First-principles data

With hybrid DFT (HSE06), we obtain for Th2S3-type Ti2O3 in Pnma a cell length a of 7.770 Å, a lattice parameter b of 2.819 Å and a c-axis length of 8.114 Å. When it is measured, a = 7.824, b = 2.85, c = 8.121 Å (powder, synchrotron X-ray diffraction, on the paper's own axes).

Calculations on the (110) zircon O4ScV surface (9.6 Å thick film) with r2SCAN+D3(BJ)-ATM (remark: doubtful: it includes the strain energy of another functional's geometry) yield a surface energy per unit area of 1.01 J/m².

With r2SCAN+rVV10, we obtain for the (001) PdSiSr surface in P2_13 (9.7 Å thick film) a calculated band gap of 0.00 eV.

With HSEsol, we obtain for an O_N center in N6Sc8Zr in R-3 (dopant: O, 5.56%) (remark: doubtful: the average over energy may be far from the value at the Fermi level itself, and can even change the other way) a N(E) within ~0.4 eV of EF of 0.297 states/eV per atom.

Calculations on the (100) surface of SrScP in P4/nmm (22.9 Å film) with r2SCAN+SOC yield a calculated band gap of 0.00 eV.

With DFT (r2SCAN), we obtain for Ti5Ta in P-62m a cell length a of 5.076 Å and a c-axis length of 4.702 Å.

Calculations on the (11-20) C2SSiTi4 surface in P-6m2 (4.6 Å thick film) with DFT (r2SCAN) yield a nearest-neighbor distance averaged over all atoms of 2.148 Å, a slab thickness between the outermost nuclei of 4.069 Å and a shortest interatomic distance of 2.001 Å.

Calculations on the (100) PtRh2 surface in I4/mmm (9.5 Å thick film) with v2-sregTM (remark: doubtful) yield a N(E) within ~0.2 eV of EF of 1.742 states/eV per atom.